Simulation summary

Zn₅CdS₂Se₄ (space group R3); MACE-MPA-0 (machine-learned potential); G_VRH 24.11 GPa; E_Hill 63.27 GPa; single-crystal elastic constant C11 90.21 GPa; single-crystal elastic constant C12 44.03 GPa; single-crystal elastic constant C13 33.11 GPa; single-crystal elastic constant C33 104.9 GPa
HfWC (space group P3m1); SevenNet-0 (machine-learned potential); lowest zone-center optical phonon frequency (negative if imaginary) 110.0 cm^-1
Ru2Rh (space group Cmcm); PBEsol; E_f -0.01 eV atom⁻¹
CoAgCu₃ (space group Imm2), (010) slab, slab thickness = 3.7 Å; PBE; E_vac − EF 4.56 eV
SrFe₂As₂ (Sr-122) (space group I4/mmm), (100) slab, slab thickness = 6.0 Å; PBE (remark: doubtful); surface formation energy 1.09 J/m²
FeCo (space group Pm3̄m); PET-OMat-S (machine-learned potential); ΔE_mix vs. Im3̄m Fe and Im3̄m Co -110.0 meV/atom
ordered Ti₁.₅Zr₁.₅N₂ (space group Cm); PBEsol; E_f -1.51 eV atom⁻¹
ordered Ge₀.₁₂₅Si₀.₈₇₅ (space group R3), substitutional P impurity at the Si site (site 1 of 3), biaxially strained by -1.5% in the (0001) plane ({111} in cubic notation), substituted fraction 1/28; LDA (remark: doubtful: it includes the strain energy of another functional's geometry); substitutional energy -0.11 eV
Ba₃ZrTi₂O₉ (space group Amm2), substitutional P impurity at the O site (next to 2 Ti), 11.1% P doping; r²SCAN+rVV10 (remark: doubtful: the moment doesn't fit the electron count, so bands are partly filled on this k-mesh); calculated max. energy gap near EF 0.953 eV; calculated highest occupied to lowest unoccupied eigenvalue gap 0.000 eV
RbZn₄As₃ (space group P4/mmm); r2SCAN; lattice constant a 4.153 Å; c 10.42 Å; vs observed: a = 4.171, c = 10.355 Å (200 K, diffraction)
Fe₃Co₂Ni (space group P4/mmm), neutral Co-on-Ni antisite, supercell size: 24 atoms, reference: pure elements; PBEsol (remark: doubtful: it includes the strain energy of another functional's geometry); formation energy -0.21 eV
ordered NiGe₀.₅Si₀.₅ (space group P2₁/m), (010) slab, slab thickness = 6.9 Å; WC (remark: doubtful: it includes the strain energy of another functional's geometry); surface formation energy 1.82 J/m²
InGa3Se4 (space group P21/m), Si substituting for In, 1 in 4; LDA (remark: doubtful); total spin magnetic moment of the cell 0.000 μB; maximum atom-resolved spin moment 0.000 μB
HfZrTiN₃ (space group P3m1), (112̄0) slab, slab thickness = 6.3 Å; PBEsol; electronic density of states near the Fermi level (within about 0.2 eV) 0.474 states/eV per atom
YSc₂F₉ (space group P3̄m1); LDA (remark: doubtful); electron effective mass 1.96 m0
Ba2BiTaO6 (space group I4/m), neutral Ba vacancy, 30-atom cell, from the pure elements; PBE; formation energy 6.49 eV
Ti₂CSi (space group Pmn2₁), (100) slab, slab thickness = 6.0 Å; r²SCAN+rVV10; E_vac − EF 3.96 eV
fluorite-type PtSn₂ (space group Fm3̄m), (111) slab, slab thickness = 11.3 Å; PBE; electronic density of states near the Fermi level (within about 0.2 eV) 0.436 states/eV per atom
WSeS (tungsten sulfoselenide) (space group P6̄m2), substitutional Cl impurity at the S site, 1 out of 8; rev-vdW-DF2 (remark: doubtful: it includes the strain energy of another functional's geometry); substitutional energy 1.59 eV
YRu₂P₂ (space group I4/mmm), (100) slab, slab thickness = 10.0 Å; PBE (remark: doubtful: it includes the strain energy of another functional's geometry); surface formation energy 1.83 J/m²
W2GeSi3, (010) film, about 12 Å thick ({110} on the underlying tetragonal axes), with Hf for the outermost Ge; PBE; electronic density of states near the Fermi level (within about 0.2 eV) 0.680 states/eV per atom
ordered Hf₀.₂₅Ti₀.₇₅N (space group R3̄m), substitutional W impurity at the Ti site (site 2 of 2), 1 out of 12; PBE; electronic density of states near the Fermi level (within about 0.4 eV) 0.402 states/eV per atom
Hf5ZrN6O3 (space group Cm); r2SCAN (remark: doubtful: it includes the strain energy of another functional's geometry); E_f -2.46 eV atom⁻¹
HfZrCN (space group R3m), substitutional P impurity at the C site, 1 out of 7; PBE (remark: doubtful: it includes the strain energy of another functional's geometry); substitutional energy 1.20 eV
ordered PbS₀.₈Se₀.₂ (space group C2/m), (100) slab, slab thickness = 18.5 Å; MACE-MPA-0 (machine-learned potential); surface formation energy 0.29 J/m²
MoSeTe (space group P3m1), sheet, 1-layer; LDA (remark: doubtful: it includes the strain energy of another functional's geometry); E_f -0.43 eV atom⁻¹
PtCu₄ (space group Immm), (001) slab, slab thickness = 13.2 Å; LDA; electronic density of states near the Fermi level (within about 0.2 eV) 0.392 states/eV per atom
MgSnSb₂ (space group R3m); WC; electronic density of states near the Fermi level (within about 0.4 eV) 0.223 states/eV per atom
PtNiZn₂ (space group Pmmm), (110) slab, slab thickness = 8.6 Å; r2SCAN (remark: doubtful: it includes the strain energy of another functional's geometry); surface formation energy 1.51 J/m²
Ta₂Nb₂SSe₇ (space group Cm); MACE-MPA-0 (machine-learned potential) (remark: doubtful: it includes the strain energy of another functional's geometry); E_f -0.81 eV atom⁻¹
Hf2Nb2CN3 (space group Pm), under -0.75% of biaxial strain in the (001) plane ({0001} on the underlying hexagonal axes); PBEsol; electronic density of states near the Fermi level (within about 0.4 eV) 0.306 states/eV per atom
SrCaTi2O6 (space group I-42m); SevenNet-0 (machine-learned potential); average volume per atom 11.9 Å³ per atom